IrCu11 (space group #12); optPBE-vdW; density of states within about 0.4 eV of the Fermi energy: 0.395 states/eV per atom
C5H4F2OS2 (space group #15), +1% equibiaxial strain in (100); rVV10; ΔE vs. the undeformed cell: 0.246 meV/atom; half-trace of the in-plane stress tensor (compression negative): 0.300 GPa
SrCaMg2Zn2Ge4 (space group C222), +2% uniaxial strain along [001]; WC; density of states within about 0.2 eV of the Fermi energy: 0.298 states/eV per atom
RhSn2 (space group #70); DFT (PBEsol); cell volume per atom: 19.7 Å^3/atom; vs measured: RhSn2 (I4/mcm): volume 19.37 Å³/atom (diffraction)
ordered HgSe0.75Te0.25 (space group #160); B3LYP; calculated energy gap: 0.00 eV
L12 TiIr3 (space group #221); DFT (r2SCAN); density of states within about 0.2 eV of the Fermi energy: 0.657 states/eV per atom; mean Fermi speed: 4.880 10⁵ m/s
C20H16Br2 (space group #2); HSE06+D3; calculated energy gap: 4.18 eV
NpSi2 (space group #15), +1% equibiaxial strain in (010); DFT (PBEsol); maximum distance from Np to its first-shell neighbors: 3.079 Å; strain perpendicular to the (010) plane: -0.354 %
Ag2PdF3Br (space group #38); DFT (r2SCAN) (remark: doubtful); directionally averaged hole effective mass (harmonic mean): 1.640 m_0
Na2PdCl6 (space group #148); vdW-DF-cx (remark: without LO-TO splitting); highest Γ-point phonon frequency: 335 1/cm
ZrMo2O8 (space group #12), -0.8% uniaxial deformation along [001]; r2SCAN+D3(BJ); lattice parameter a: 9.777 Å; length of lattice vector b: 6.026 Å; c: 5.402 Å; theoretical density: 4.300 g/cm³; mean NN distance: 1.790 Å; shortest O–neighbor distance in the first coordination shell: 1.717 Å; vs measured: unstrained ZrMo2O8 (phase not stated): density 3.9 g/cm³
Cr3MnSe8 (space group #166), -1.5% equibiaxial strain in (0001); r2SCAN-L; magnetic moment: 0.81 Bohr magnetons per atom
Mo2IrO6 (space group P-3m1), at 10 GPa; DFT (PBEsol) (remark: not the ground state); magnetic moment: 0.40 Bohr magnetons per atom
Na4ZnP2 (space group #166); r2SCAN+rVV10 (remark: doubtful: it includes the strain energy of another functional's geometry); formation energy: -0.49 eV per atom
ordered SnS1.5Se0.5 (space group #12); r2SCAN+D3(BJ); shortest Sn–neighbor distance in the first coordination shell: 2.547 Å; maximum distance from Sn to its first-shell neighbors: 2.685 Å
Ti2Mo5Co (space group #47); hybrid DFT (HSE06); density of states within about 0.2 eV of the Fermi energy: 0.547 states/eV per atom; spin polarization near the Fermi level: 19.90 %; largest on-site spin moment: 1.797 μ_B
CoZnAl2 (space group #63); MACE-MPA-0 (machine-learned potential) (remark: without LO-TO splitting); highest Γ-point phonon frequency: 346 1/cm
Zr3Si2GeN8 (space group #8), under an applied pressure of 10 GPa; hybrid DFT (HSE06); calculated energy gap: 1.53 eV
Pb2ScBiO6 (space group #148); WC (remark: doubtful); directionally averaged hole effective mass (harmonic mean): 1.206 m_0
tetragonal SrCuO2, +0.75% uniaxial deformation along [001]; rMS-RPBEl; density of states within about 0.2 eV of the Fermi energy: 0.178 states/eV per atom; mean Fermi speed: 6.877 10⁵ m/s; ΔE vs. the undeformed cell: 0.303 meV/atom; uniaxial stress σ (positive in tension): 1.186 GPa
CsCl-type CsBr (space group Pm-3m), -2.4% biaxial strain in the (110) plane, other dimensions held; DFT (r2SCAN) (remark: doubtful); directionally averaged hole effective mass (harmonic mean): 1.191 m_0
Ag3TaSeTe3 (space group #160); MVS; average electron effective mass: 0.46 m_0
ordered Sn2CdS1.5Te1.5 (space group #156); PET-OMat-S (machine-learned potential) (remark: without LO-TO splitting); highest Γ-point phonon frequency: 204 1/cm
PtO2, two-dimensional structure, keeping the SnO2 lattice; DFT (PBEsol); ionisation energy: 6.84 eV